First-principles data

Calculations on Mg3Y3Hg3TlIn2 (Imm2) (+1.5% shear strain between [010] and [001]) with N12 yield a N(E) within ~0.4 eV of EF of 0.336 states/eV per atom.
Calculations on NpRh2Ge2 (I4/mmm) (+3% uniaxial strain along [001]) with hybrid DFT (HSE06) yield a N(E) within ~0.2 eV of EF of 0.342 states/eV per atom, a degree of spin polarisation around EF of 4.98 % and a maximum local spin moment of 3.809 Bohr magnetons.
With SevenNet-0 (machine-learned potential), we obtain for LiTiZr2O6 (I4/m) a min. optical phonon freq. at Γ (imag. as negative) of -287.2 cm-1.
With SCAN, we obtain for Mg2NiCd (Fm-3m) (on the lattice of Mg2NiCu) a magnetization M of 0.00 μB/atom.
With r2SCAN+D3(BJ), we obtain for ZrPt2S6 (C2/m) (remark: doubtful) an effective mass of electrons of 0.94 m0.
With MACE-MPA-0 (machine-learned potential), we obtain for Sn5GeSe6 (C2/m) a Hill shear modulus of 20.16 GPa, a VRH-averaged elastic modulus E of 53.09 GPa, a ν (Hill average) of 0.317, a longitudinal wave speed cL in a polycrystal of 3.573 km s⁻¹, an isotropic aggregate VS of 1.850 km s⁻¹ and a Debye temperature (elastic) of 206.1 K.
Calculations on SrSnSe2 (P4/mmm) with DFT (r2SCAN) (remark: doubtful: the gap is so narrow that the bands may be inverted) yield an effective mass of electrons of 0.08 m0.
With HSE06+D3, we obtain for SiBr4 (I-43m) an onset of the high-absorption region (α ≥ 10/μm) of 6.322 eV, a reflectance R at λ = 589 nm of 5.839 %, a n(589 nm) of 1.637, a k (589 nm) of 0.000, a n(193 nm) of 2.175 and a k (193 nm) of 0.156.
Calculations on Cu2ZnSnS4 (Ama2) with DFT (LDA) yield a ΔHf of -0.46 eV/atom. Experiment gives Cu2ZnSnS4 (I-4) a formation enthalpy of -467.6 kJ/mol.
Calculations on LaLu2Ni4Zn2 (C2/m) with MACE-MPA-0 (machine-learned potential) yield a Hill shear modulus of 30.71 GPa, a VRH-averaged elastic modulus E of 82.17 GPa, a ν (Hill average) of 0.338, a longitudinal wave speed cL in a polycrystal of 3.773 km s⁻¹, an isotropic aggregate VS of 1.867 km s⁻¹ and a Debye temperature (elastic) of 238.5 K.
Calculations on K2PdNiH6 (P-3m1) with DFT-PBEsol yield a ΔHf of -0.26 eV/atom.
Calculations on Ta2PdSi2 (P4/mbm) with SevenNet-l3i5 (machine-learned potential) yield a min. optical phonon freq. at Γ (imag. as negative) of 68.86 cm-1.
Calculations on LaNi2B2C (I4/mmm) with DFT-PBEsol yield a theoretical density of 7.053 g/cm³, a mean NN distance of 1.886 angstrom, an a-axis lattice constant of 3.747 angstrom, a c-axis lattice parameter of 9.721 angstrom and an average distance from the La site to its 4 nearest neighbors of 2.650 angstrom. In the lab, it shows a = 3.793 Å (298 K).
Calculations on Fe2P2O7 (P21/c) with TASK yield a theoretical energy band gap of 1.02 eV.
With DFT-PBEsol, we obtain for Cr3Pd (Pm-3n) (on the lattice of V3Pd) a maximum local spin moment of 0.000 Bohr magnetons.
With DFT (r2SCAN), we obtain for ZrS2 (Fd-3m) a theoretical density of 3.608 g/cm³, a mean NN distance of 2.571 angstrom, an a-axis lattice constant of 10.46 angstrom and an average distance from the Zr site to its 6 nearest neighbors of 2.571 angstrom. Experiment gives ZrS2 (phase not stated) a density of 3.87 g/cm³ (hexagonal).
Calculations on Ti6Al2O (Fm-3m) (on the lattice of Ti6In2O) with DFT-PBEsol yield a B0 of 110 GPa.
With DFT-PBEsol, we obtain for Ba3La6CoRu2 (P-31m) a C33 of 28.36 GPa, a C44 of 7.23 GPa, a ν (Hill average) of 0.303, a longitudinal wave speed cL in a polycrystal of 2.472 km s⁻¹, an isotropic aggregate VS of 1.313 km s⁻¹ and a Debye temperature (elastic) of 132.9 K.
With DFT-PBEsol, we obtain for Sc4ZrZn5 (P4/mmm) a min. optical phonon freq. at Γ (imag. as negative) of 68.61 cm-1.
With DFT (r2SCAN), we obtain for ScP (P63/mmc) a theoretical density of 3.236 g/cm³, a mean NN distance of 2.693 angstrom, an a-axis lattice constant of 3.736 angstrom, a c-axis lattice parameter of 6.448 angstrom and an average distance from the P site to its 6 nearest neighbors of 2.693 angstrom. Experimentally, ScP (NaCl type, Fm-3m) has a density of 3.365 g/cm³ (powder, x-ray density).
Calculations on V4W4Sn (Imm2) (at 4 GPa) with DFT (r2SCAN) yield a V/N of 15.1 Å3/atom.
With GAM, we obtain for BiInF6 (R-3) (remark: doubtful: it relaxed to a cell whose proportions differ from the given one's by over 8%) an effective mass of electrons of 0.70 m0.
With rMGGAC, we obtain for Li2MgCdSb2 (P-4m2) a hole effective mass mh* harmonically averaged over directions of 0.274 m0.
With DFT-PBEsol, we obtain for Cr3Rh4 (I4/mmm) a N(E) within ~0.2 eV of EF of 0.979 states/eV per atom.